crystal  symmetry  system  method  remark  result  observed
PbZnYb  -  (10-10) film, roughly 8 angstroms thick  DFT (PBEsol)  -  lattice constant a 4.692 Å; lattice constant b 7.334 Å; mean distance to the nearest neighbour 2.909 Å; height between the outermost atoms 7.183 Å  -
PbMnTeO<sub>6</sub>  #149  -  HSE06 hybrid DFT  not the ground state  lattice constant a 5.083 Å; lattice constant c 5.479 Å; density 6.580 g/cm³; mean distance to the nearest neighbour 1.974 Å; shortest distance between two atoms 1.897 Å  a = 5.101 Å (powder X-ray diffraction); PbMnTeO6 (kuranakhite): density 6.71 g/cm³
Sn5Ge4Si  C2  Al substituting for Sn (site 4 of 5), 1 in 15  r2SCAN meta-GGA  -  lattice constant a 6.035 Å; lattice constant b 30.72 Å; lattice constant c 4.251 Å; mean distance from the doped site to its 4 nearest neighbours 2.500 Å; change in volume per atom -1.465 %  -
PtZrSe<sub>2</sub>Te<sub>2</sub>  #164  -  r2SCAN+D3(BJ)  -  lattice constant a 3.889 Å; lattice constant c 12.02 Å  -
RbO<sub>3</sub>I  #160  Ba incorporated on the Rb sublattice, dopant: Ba, 25%  r2SCAN meta-GGA  -  lattice constant a 6.269 Å; lattice constant c 7.856 Å; mean distance from the doped site to its 12 nearest neighbours 3.109 Å; change in volume per atom -3.933 %  -
chalcopyrite ZnSiP<sub>2</sub>  #122  -  r2SCAN meta-GGA  -  lattice constant a 5.380 Å; lattice constant c 10.46 Å  a = 5.401 Å (chalcopyrite, 298 K)
FrIBrCl  #160  Te incorporated on the I sublattice, 1/8 substitution  r2SCAN meta-GGA  -  lattice constant a 6.576 Å; lattice constant c 12.77 Å; mean distance from the doped site to its 2 nearest neighbours 2.652 Å; change in volume per atom -0.256 %  -
GaNiV  #187  Si incorporated on the Ga sublattice, 1/12 substitution  DFT (PBEsol)  -  lattice constant a 4.044 Å; lattice constant c 2.623 Å; mean distance from the doped site to its 11 nearest neighbours 2.549 Å; change in volume per atom -0.355 %  -
rocksalt GaN  -  Hf incorporated on the Ga sublattice, 1/27 substitution  r2SCAN meta-GGA  -  lattice constant a 4.247 Å; mean distance from the doped site to its 6 nearest neighbours 2.168 Å; change in volume per atom 2.125 %  -
SiO<sub>2</sub>  #182  -  r2SCAN meta-GGA  -  lattice constant a 5.048 Å; lattice constant c 8.567 Å  a = 5.01 Å (β-tridymite (intermediate))
Ir<sub>5</sub>Ru  #123  -  r2SCAN meta-GGA  -  lattice constant a 2.711 Å; lattice constant c 11.50 Å; density 20.87 g/cm³; mean distance to the nearest neighbour 2.699 Å; shortest distance between two atoms 2.688 Å  -
Pd<sub>3</sub>S  #63  P incorporated on the S sublattice, dopant: P, 12.5%  r2SCAN meta-GGA  -  lattice constant a 7.348 Å; lattice constant b 5.361 Å; lattice constant c 6.397 Å; mean distance from the doped site to its 6 nearest neighbours 2.312 Å; change in volume per atom -0.200 %  -